Calculated properties

| formula | symmetry | system | experiment | theory | remark | result |
|---|---|---|---|---|---|---|
| L12 TaRh3 | - | - | - | DFT-PBEsol | - | energy of formation -0.62 eV/atom |
| Ta3VMn4Co8 | Pm-3m | +0.5% biaxial strain in the (111) plane | - | PBEsol+DMFT | - | largest lasting moment of a d shell in the paramagnet 3.423 μB; largest instantaneous moment of a d shell 3.605 μB |
| alpha-WB | I41/amd, #141 | - | volume = 10.27 Å³/atom (diffraction) | DFT-r2SCAN | - | volume 10.4 Å³/atom |
| Sr2Zn2GeSn | P-6m2 | - | - | DFT-PBEsol | - | volume 25.6 Å³/atom |
| CsKCa2As2 | P4mm, #99 | - | - | DFT-PBEsol | - | volume 34.4 Å³/atom |
| Hf2TiSiO8 | P2/m, #10 | at 6 GPa | - | GLLB-SC | - | hole mass (harmonic mean over directions) 2.147 m_e |
| Sr2SeI2 | R-3m, #166 | - | - | BEEF-vdW | - | lowest optical phonon at the zone centre (negative if imaginary) 40.83 cm⁻¹ |
| C6H10Cl4N4Pd | P-1 | at 1.5 GPa | - | SCAN+rVV10 | - | calculated smallest direct gap 2.316 eV |
| HfFe5 | F-43m, #216 | +1% biaxial strain in the (001) plane | - | DFT-HSE06 | - | net moment 2.04 μB/atom |
| Ag4Au5Zn | P2/m, #10 | - | - | DFT-HSE06 | - | calculated band gap 0.00 eV |
| Y5ScIr3Pd3 | Imm2, #44 | - | - | MACE-MPA-0 (machine-learned potential) | - | shear modulus (Hill average) 34.69 GPa; Young's modulus (Hill average) 94.40 GPa; Poisson's ratio (Hill average) 0.361; longitudinal speed of sound in a polycrystal 4.111 km/s; transverse speed of sound in a polycrystal 1.919 km/s; elastic Debye temperature 235.6 K |
| U2Pd2Sn | P4/mbm, #127 | - | ordered moment = 2 μB (for U, give or take 0.1, at 10 K, by neutron diffraction) | BLYP | - | density of states within about 0.2 eV of the Fermi level 2.678 states/eV per atom; spin polarisation near the Fermi level 72.41 %; largest spin moment on one atom 2.087 μB |
| InAlS2 | Pnma | - | - | rev-vdW-DF2 | - | volume 23.9 Å³/atom |
| V2MnAl | P42/mmc, #131 | - | - | PET-OMat-S (machine-learned potential) | - | volume 12.8 Å³/atom |
| CrPt4Zn | P4/mmm, #123 | - | - | PET-OMat-S (machine-learned potential) | not the ground state | shear modulus (Hill average) 79.25 GPa; Young's modulus (Hill average) 209.8 GPa; elastic constant C11 347.3 GPa; elastic constant C12 87.05 GPa; elastic constant C13 159.8 GPa; elastic constant C33 277.9 GPa |
| Pb8S5SeTe2 | P2/m | +4.5% uniaxial strain along [001] | - | optB88-vdW | doubtful: the gap is so narrow that the bands may be crossed or inverted | calculated smallest direct gap 0.246 eV |